Computed values

GGA-PBE gives GdAgGe in P-62m, no. 189 an energy of formation of -0.66 eV/atom.

rVV10 gives Li$_{2}$EuGeS$_{4}$ in I-42m, no. 121 a spin moment of Eu of 6.76 μB.

r²SCAN+rVV10 predicts that Cs2ZnGe3S8 in P21/c (remark: it relaxed far from the starting structure) has a lattice constant a of 7.254 Å, a lattice constant b of 16.974 Å, a lattice constant c of 15.147 Å and a cell angle β of 125.58 degrees.

rev-vdW-DF2 gives YAu3 in Pmmn a volume of 19.7 Å³/atom.

GGA-PBE predicts that cubic Rb$_{2}$S has a lattice constant a of 7.834 Å. As measured, it has a = 7.65 Å.

OFR2 predicts that Bi$_{6}$Cu$_{3}$S$_{10}$I in Pnma, no. 62 has a computed band gap of 0.65 eV.

r²SCAN0 gives rhombohedral LaAlO3 in R-3c a bulk modulus of 212 GPa. In the lab, it shows a bulk modulus of 190 GPa.

r²SCAN+rVV10 predicts that CoP3 in Im-3 has an energy of formation of -0.53 eV/atom. In experiments on it, the formation enthalpy is -65 kcal/mol, or -0.705 eV/atom (298 K).

LAK gives rock-salt YbS in Fm-3m, no. 225 a lattice constant a of 5.633 Å. Measurements on YbS (Fm-3m) find a = 5.686 Å (polycrystal, 300 K, X-ray diffraction).

revPBE+D3 predicts that Fe$_{3}$Al in Fm-3m, no. 225 has an energy of formation of -0.22 eV/atom. As measured, it has a formation enthalpy of -78 kJ/mol (assessed experimental data).

OFR2 gives AgCd$_{2}$GaS$_{4}$ in Pmn2$_{1}$, no. 31 an energy of formation of -0.63 eV/atom.

HSE06 with spin-orbit coupling gives RbY(TeO$_{3}$)$_{2}$ in Pnma, no. 62 (on the r2SCAN structure) a computed band gap of 4.28 eV.